{"compound": "Tl2Cu2SnS4", "space_group": "Ibam", "method": "r2SCAN, corrected for spin-orbit coupling", "formation energy from the elements [eV atom⁻¹]": -0.38}
{"compound": "B2 ZrRu", "space_group": "#221", "system": "on the r2SCAN structure", "observed": "formation enthalpy -150 kJ/mol (calorimetry)", "method": "RPA", "remark": "from hcp Zr", "formation energy from the elements [eV atom⁻¹]": -0.69}
{"compound": "rock-salt LiCl", "space_group": "Fm-3m", "observed": "formation enthalpy -408.8 kJ/mol (cubic, 298 K)", "method": "RPBE", "formation energy from the elements [eV atom⁻¹]": -1.76}
{"compound": "zinc-blende gallium antimonide", "observed": "formation enthalpy -43.9 kJ/mol (zincblende, 300 K)", "method": "revPBE+D3", "formation energy from the elements [eV atom⁻¹]": -0.08}
{"compound": "Mn3Al2Si3O12", "space_group": "#230", "observed": "formation enthalpy -5695 kJ/mol (polycrystal)", "method": "LDA", "formation energy from the elements [eV atom⁻¹]": -2.64}
{"compound": "baryte (barium sulfate)", "observed": "formation enthalpy -2.531 eV/atom (298.15 K)", "method": "BEEF-vdW, with its ensemble's spread", "formation energy from the elements [eV atom⁻¹]": -2.27}
{"compound": "CaSnSiO5", "space_group": "#15", "method": "MS2", "formation energy from the elements [eV atom⁻¹]": -2.57}
{"compound": "vysotskite (palladium sulfide)", "space_group": "#84", "observed": "formation enthalpy -75 kJ/mol", "method": "r2SCAN+rVV10", "formation energy from the elements [eV atom⁻¹]": -0.47}
{"compound": "Co2MnGe", "space_group": "Fm-3m", "observed": "formation enthalpy -126.4 kJ/mol (powder, 298 K, high-temperature direct synthesis calorimetry)", "method": "MACE-MPA-0 (a learned potential that was trained on PBE), at its own relaxed structure and not DFT's", "formation energy from the elements [eV atom⁻¹]": -0.24}
{"compound": "FeSi-type PdGa", "observed": "formation enthalpy -143 kJ/mol (give or take 0.024, by high-temperature direct synthesis calorimetry)", "method": "r²SCAN", "formation energy from the elements [eV atom⁻¹]": -0.65}
{"compound": "tin(IV) fluoride (SnF4)", "space_group": "#139", "observed": "formation enthalpy -1188 kJ/mol, or -2.463 eV/atom (298.15 K)", "method": "HSE06, corrected for spin-orbit coupling", "formation energy from the elements [eV atom⁻¹]": -2.47}
{"compound": "ScCo2", "space_group": "Fd-3m", "observed": "formation enthalpy -97.5 kJ/mol (give or take 0.022, by direct synthesis calorimetry)", "method": "PBE+D3", "formation energy from the elements [eV atom⁻¹]": -0.39}
{"compound": "δ-cesium lead iodide", "space_group": "#62", "observed": "formation enthalpy -538.9 kJ/mol (solution calorimetry in DMSO)", "method": "revTPSS", "formation energy from the elements [eV atom⁻¹]": -1.07}
{"compound": "defect stannite HgIn2Te4", "method": "MS2", "formation energy from the elements [eV atom⁻¹]": -0.26}
{"compound": "Ba4Cu3Ge20", "space_group": "Pm-3n", "method": "r²SCAN", "formation energy from the elements [eV atom⁻¹]": -0.32}
{"compound": "BaCuSF", "space_group": "P4/nmm", "method": "optB88-vdW", "formation energy from the elements [eV atom⁻¹]": -2.23}